Simulation summary

We ran r2SCAN on AlInO3 [R3m] and found that its cell length a is 3.243 Å and its c lattice constant is 17.94 Å.
We ran PBE on InBPSb [P3m1] and found that its cell length a is 3.926 Å, its c lattice constant is 6.671 Å, its volumetric mass density is 5.190 g/cm^3, its nearest-neighbor distance averaged over all atoms is 2.218 Å and its minimum atomic pair distance r_min is 1.985 Å.
We ran PBE+D3(BJ) on selenium at the iodine position (next to 2 Cd) in ordered Cd0.5Mg0.5BrI [Pmm2] (1 in 8) and found that its cell length a is 4.207 Å, its b is 4.180 Å, its c lattice constant is 12.00 Å, its average distance from the dopant site to its 2 nearest neighbors is 2.602 Å and its atomic volume change ΔΩ/Ω_0 is -1.712 %.
We ran PBE on YTeF [P4/nmm] and found that its cell length a is 4.053 Å, its c lattice constant is 7.581 Å, its volumetric mass density is 6.282 g/cm^3, its nearest-neighbor distance averaged over all atoms is 2.716 Å and its minimum atomic pair distance r_min is 2.514 Å.
We ran r2SCAN on cadmium at the silver position in Cu2Ag [P-3m1] (1 in 9) and found that its cell length a is 2.733 Å, its c lattice constant is 6.366 Å, its average distance from the dopant site to its 12 nearest neighbors is 2.739 Å and its atomic volume change ΔΩ/Ω_0 is 0.718 %.
We ran r2SCAN on Pb3Ba [Pm-3m] and found that its cell length a is 5.108 Å, its volumetric mass density is 9.457 g/cm^3, its nearest-neighbor distance averaged over all atoms is 3.612 Å and its mean Ba–neighbor distance (12 nearest neighbors) is 3.612 Å. Experiment gives Pb3Ba (Mg3In type, R-3m) a density of 9.62 g/cm³ (single crystal, X-ray density, single-crystal X-ray diffraction).
We ran PBE+D3(BJ) on ordered Ta0.75Nb0.25S2 [C2/m] and found that its cell length a is 23.86 Å, its b is 3.329 Å, its c lattice constant is 5.763 Å and its angle between the a and c axes of the conventional cell is 94.40 degrees.
When scandium at the zirconium position in cubic ZrBaO3 (1 in 8) is calculated with PBEsol, the cell length a is 4.181 Å, the average distance from the dopant site to its 6 nearest neighbors is 2.104 Å and the atomic volume change ΔΩ/Ω_0 is -0.097 %.
When bromine at the sulfur position in orthorhombic FeS2 (under +2% of biaxial strain in the (001) plane, 1 in 16) is calculated with PBE, the cell length a is 4.525 Å, the b is 5.519 Å, the c lattice constant is 3.398 Å, the average distance from the dopant site to its 4 nearest neighbors is 2.434 Å and the atomic volume change ΔΩ/Ω_0 is 1.196 %.
We ran PBE+D3(BJ) on fluorine at the oxygen position (site 1 of 3) in SeO2 [Pmc21] (1 in 16) and found that its cell length a is 5.284 Å, its b is 4.634 Å, its c lattice constant is 7.347 Å, its ⟨d_NN⟩ at the dopant site is 1.881 Å and its atomic volume change ΔΩ/Ω_0 is 1.628 %.
We ran LDA on W2NbC2N [P3m1] and found that its cell length a is 2.902 Å and its c lattice constant is 8.499 Å.
We ran PBE on SrGaAlTe4 [I222] and found that its cell length a is 6.735 Å, its b is 8.363 Å and its c lattice constant is 8.408 Å.
We ran PBE on gallium at the cadmium position in spinel In2CdO4 [Fd-3m] (1 in 4) and found that its cell length a is 9.280 Å, its average distance from the dopant site to its 4 nearest neighbors is 1.974 Å and its atomic volume change ΔΩ/Ω_0 is -1.635 %.
When NaLiClBr [R3m] is calculated with PBE, the cell length a is 3.947 Å and the c lattice constant is 19.54 Å.
When Hg2Mg3Li3 [P-6m2] is calculated with PBEsol, the cell length a is 6.044 Å and the c lattice constant is 4.813 Å.
We ran PBE on tantalum at the gallium position in GaN (under +0.75% of biaxial strain in the (0001) plane, 1 in 18) and found that its cell length a is 3.243 Å, its c lattice constant is 5.280 Å, its average distance from the dopant site to its 4 nearest neighbors is 2.028 Å and its atomic volume change ΔΩ/Ω_0 is 1.041 %.
We ran PBE+D3(BJ) on zinc at the gallium position (site 4 of 4) in ordered GaSe0.75S0.25 [P3m1] (1 in 16) and found that its cell length a is 3.756 Å, its c lattice constant is 15.44 Å, its average distance from the dopant site to its 4 nearest neighbors is 2.434 Å and its atomic volume change ΔΩ/Ω_0 is -1.260 %.
When ordered AlAs0.5Sb0.5 [Cm] is calculated with r2SCAN, the cell length a is 7.262 Å, the b is 4.193 Å, the c lattice constant is 13.94 Å, the volumetric mass density is 3.983 g/cm^3, the nearest-neighbor distance averaged over all atoms is 2.529 Å and the mean Al–neighbor distance (4 nearest neighbors) is 2.571 Å.
When Ni2FeMn [Pmmm] is calculated with PBE, the cell length a is 2.626 Å, the b is 3.431 Å, the c lattice constant is 5.256 Å, the volumetric mass density is 8.001 g/cm^3, the nearest-neighbor distance averaged over all atoms is 2.522 Å and the minimum atomic pair distance r_min is 2.516 Å.
We ran PBEsol on platinum at the cobalt position in Co2NiS4 [I41/amd] (1 in 8) and found that its cell length a is 6.551 Å, its c lattice constant is 9.276 Å, its average distance from the dopant site to its 6 nearest neighbors is 2.349 Å and its atomic volume change ΔΩ/Ω_0 is 2.376 %.
When germanium at the antimony position (site 2 of 2) in Ga3AsSb2 [P3m1] (12.5% Ge) is calculated with PBE, the cell length a is 4.255 Å, the c lattice constant is 10.49 Å, the average distance from the dopant site to its 4 nearest neighbors is 2.485 Å and the atomic volume change ΔΩ/Ω_0 is -1.904 %.
When ordered Zr0.5Ti0.5Ge0.5Si1.5 [C2] is calculated with LDA, the cell length a is 4.940 Å, the b is 8.439 Å, the c lattice constant is 5.009 Å, the volumetric mass density is 5.407 g/cm^3, the nearest-neighbor distance averaged over all atoms is 2.590 Å and the angle between the a and c axes of the conventional cell is 119.5 degrees.
When ZrSeTe [P3m1] is calculated with PBE+D3(BJ), the cell length a is 3.801 Å and the c lattice constant is 6.345 Å.
We ran PBE on Ru7CoGe4Si4 [P1] (close pair) and found that its cell length a is 8.236 Å, its b is 8.260 Å, its c lattice constant is 8.343 Å and its minimum distance between the two cobalt atoms is 2.808 Å.
We ran r2SCAN on CuPt-ordered In0.5Ga0.5As and found that its cell length a is 4.164 Å and its c lattice constant is 20.47 Å.
We ran PBE on PtHfSi [Pnma] and found that its cell length a is 6.588 Å, its b is 3.908 Å and its c lattice constant is 7.567 Å. Measurements on PtHfSi (Pnma) find a = 6.55, b = 3.881, c = 7.505 Å (quoted from experiment, on the paper's own axes).
We ran PBE on C15 V2Zr and found that its cell length a is 7.353 Å. When it is measured, a = 7.439 Å (C15).
We ran PBE on magnesium at the lithium position in Pt2Li [Fd-3m] (1 in 8) and found that its cell length a is 7.439 Å, its average distance from the dopant site to its 16 nearest neighbors is 3.133 Å and its atomic volume change ΔΩ/Ω_0 is 0.286 %.
When boron at the silicon position in Si2N2O [Cmc21] (1 in 12) is calculated with PBE, the cell length a is 8.894 Å, the b is 5.491 Å, the c lattice constant is 4.861 Å, the average distance from the dopant site to its 4 nearest neighbors is 1.563 Å and the atomic volume change ΔΩ/Ω_0 is -2.521 %.
When WHfN2 [P-6m2] is calculated with PBE, the cell length a is 2.947 Å, the c lattice constant is 5.898 Å, the volumetric mass density is 14.61 g/cm^3, the nearest-neighbor distance averaged over all atoms is 2.211 Å and the minimum atomic pair distance r_min is 2.168 Å.
We ran PBE+D3(BJ) on BiSeBr [Pnma] and found that its cell length a is 8.205 Å, its b is 4.104 Å and its c lattice constant is 10.36 Å. As measured, BiSeBr (Pnma) has a = 8.214, b = 4.108, c = 10.477 Å (powder XRD, on the paper's own axes).
We ran PBEsol on TaC [P63mc] and found that its cell length a is 3.407 Å and its c lattice constant is 16.42 Å.